Calculated properties

* Tb4GaSbS9 (Aea2, No. 41), on the r2SCAN structure: an optimally tuned hybrid (remark: 4f levels left out) theoretical direct band gap 3.51 eV [measured: band gap = 2.44 eV (orthorhombic)]
* rhombohedral lanthanum aluminate (R-3c, No. 167): rVV10 theoretical direct band gap 3.97 eV [measured: band gap = 5.6 eV (single crystal, optical measurement)]